DFT results

crystal, space group, case, experiment, theory, remark, result
MgZnO2, "R-3m, no. 166", uniaxially strained by -3% along [0001], "MgZnO2 (alloy, P63mc): band gap = 4.5 eV (film)", GW (G0W0@PBE), -, calculated smallest direct gap 5.014 eV
orthorhombic InS, -, -, -, GGA-PBEsol, -, "Hill-averaged shear modulus GH 20.32 GPa; aggregate Young's modulus Y (VRH) 50.58 GPa; ν_VRH 0.244; polycrystalline longitudinal sound velocity 3.372 km s⁻¹; speed of sound (shear waves, polycrystal) 1.961 km s⁻¹"
PbFe2ZrO6, "R3, no. 146", -, -, HSEsol, -, calculated smallest direct gap 2.788 eV; highest spin magnetic moment among all atomic sites 4.136 μ_B
SiSn, "P63mc, no. 186", biaxially strained by +0.5% in the (0001) plane, -, GGA-PBE, doubtful, mean biaxial stress (tension positive) 0.830 GPa
WP, P-6m2, -, WP (Pnma): volume = 14.39 Å³/atom (diffraction), r²SCAN, -, volume 15 A^3/atom
Hf2Mo3C5, "R-3m, no. 166", biaxially strained by +2% in the (0001) plane, -, GGA-PBEsol, -, density of states within about 0.2 eV of the Fermi energy 0.467 states/eV per atom; strain energy Es 13.29 meV atom⁻¹; mean biaxial stress (tension positive) 5.515 GPa
Cd2SO, P4/mmm, "+1% biaxial strain in the (110) plane, other dimensions held", -, PET-OMat-S (machine-learned potential), -, strain energy Es 2.112 meV atom⁻¹; mean biaxial stress (tension positive) 1.887 GPa
HfVNbS6, "P3m1, no. 156", -, -, PBE+D3(BJ), -, density of states within about 0.2 eV of the Fermi energy 0.385 states/eV per atom; spin polarisation near the Fermi level 33.68 %; highest spin magnetic moment among all atomic sites 1.081 μ_B